With DFT-r2SCAN, we obtain for Heusler LiIrGa2(110) surface (8.5 Å film) a calculated Eg of 0.00 eV. In experiments on bulk LiIrGa2 (Fm-3m), the band gap is 0 eV (a metal, no gap).
With optB86b-vdW, we obtain for WGeSi(110) surface (space group I4mm, #107) (9.3 Å film) a calculated Eg of 0.00 eV.